Simulation summary

At the r2SCAN+U level, Ca₂FeReO₆ (space group P2₁/c) shows an elastic stiffness constant C44 of 86.1 GPa, an elastic stiffness constant C55 of 64.6 GPa, an elastic stiffness constant C66 of 62.1 GPa, an elastic stiffness constant C15 of 9.4 GPa, an elastic stiffness constant C25 of -6.3 GPa and an elastic stiffness constant C35 of 9.4 GPa.
According to r²SCAN, Ca₃Au₇Si₄ (space group C2/m) has a formation energy from the elements of -0.52 eV per atom.
According to r²SCAN, BaCuO₂Cl (space group Cmcm) has an effective electron mass in the c direction of 0.91 mₑ and a me* along a of 2.2 mₑ.
According to r2SCAN+rVV10, CrSBr (space group Pmmn) has a Curie point temperature of 172 K, a MFA critical temperature Tc of 330 K, a Weiss temperature θW of 330 K and a magnon band width of 81 meV. When it is measured, the highest magnon energy is 45 meV (roughly, by inelastic neutron scattering, on single crystals). When CrSBr (Pmmn) is measured, the Curie temperature is 145.8 K (exfoliated monolayer, second harmonic generation).
According to r2SCAN+rVV10, cubic TlI has a mean Bader charge on thallium atoms of 0.61 e and a mean Bader charge on iodine atoms of -0.61 e.
According to r2SCAN+rVV10, PdAu2Bi4 (space group R-3m) has a bulk resistivity times mean free path along the axis where the product is largest of 14.1 ×10⁻¹⁶ Ω m².
At the r²SCAN level, InHf₃N₂ (space group P6₃/mmc) shows a free-carrier plasma frequency of 2.96 eV, a Fermi velocity vF (rms) of 3.61 ×10⁵ m/s, a ρ·λ of 21.8 ×10⁻¹⁶ Ω m², a lowest Drude plasma frequency of 2.78 eV, a ħω_p (max) of 3.05 eV and a ρλ product along the best axis of 20.5 ×10⁻¹⁶ Ω m².
At the r²SCAN level, Hf₃CrB₇ (space group Cmcm) shows a distance between nearest boron atoms of 1.74 Å, a Cr–B nearest-neighbor distance of 2.20 Å and a Hf–B nearest-neighbor distance of 2.47 Å.
At the r2SCAN+U shifted to the HSE06 gap level, Tl₂FeCrF₆ (space group I4/mmm) shows a calculated absorption onset energy minus bandgap of 0.61 eV, an optical absorption edge at 10 μm⁻¹ (direct transitions only) of 4.50 eV, an α_dir(589 nm) of 0.00 per μm and an ideal solar cell efficiency for a 0.5 μm thick absorber with direct absorption only of 2.0 %.
At the r²SCAN level, Cu₂(CH₄N₂S)(CN)₂ (space group P2₁) shows a distance to the convex hull of 170 meV/atom, an atomisation energy per atom of 4.46 eV per atom and a ρ_calc of 2.50 g/cm³.
According to r²SCAN, Hf₆AuSn₂ (space group P6̄2m) has an intensity reflection coefficient at 450 nm of 48 %, an intensity reflection coefficient at 550 nm of 53 %, an intensity reflection coefficient at 633 nm of 56 % and an intensity reflection coefficient at 650 nm of 57 %.
According to r2SCAN+rVV10, Tl₃CeTe₃ (space group P2₁/m) has a distance to the convex hull of 48 meV/atom, an atomisation energy per atom of 3.52 eV per atom, a ρ_calc of 7.11 g/cm³ and a ΔEf with SOC of -0.766 eV per atom.